{"compound": "ordered W0.5Mo0.5S1.5Se0.5", "system": "2D slab", "method": "HSE03", "remark": "doubtful", "electron affinity (EA) [eV]": 4.20}
{"compound": "hexagonal Ge3P4", "space_group": "P6_3/m", "method": "PBE", "average volume per atom [A^3/atom]": 24.1}
{"compound": "Ga3AlO6", "space_group": "Cm", "system": "+1% uniaxial strain along [010]", "method": "GFN1-xTB (tight binding)", "strain energy [meV/atom]": 0.584, "stress along the uniaxial loading direction (positive for tension) [GPa]": 1.694}
{"compound": "rock salt AgF", "experimental value": "volume = 14.89 Å³/atom (diffraction)", "method": "MACE-MPA-0 (machine-learned potential)", "average volume per atom [A^3/atom]": 16.0}
{"compound": "Sc3GaO6", "space_group": "R3", "system": "at 5 GPa", "method": "LDA", "electron effective mass m* [m_e]": 0.83}
{"compound": "hexagonal diamond Si", "space_group": "P63/mmc", "experimental value": "Si (diamond, Fd-3m): bulk modulus = 98 GPa", "method": "PBE", "bulk modulus [GPa]": 89}
{"compound": "orthorhombic Ba3HfTi2O9", "space_group": "Pmm2", "system": "uniaxial [010] strain of -1.6%", "method": "PBEsol", "electron effective mass m* [m_e]": 0.74}
{"compound": "La2YTi3O9", "space_group": "P-3m1", "system": "at 6 GPa", "method": "PBE", "unit-cell parameter a [Å]": 5.511, "unit-cell parameter c [Å]": 6.728, "density ρ [g cm⁻³]": 6.139, "mean nearest-neighbour (NN) spacing [Å]": 2.098, "shortest Ti–neighbor distance in the first coordination shell [Å]": 1.945, "maximum first-shell bond length around titanium [Å]": 1.949}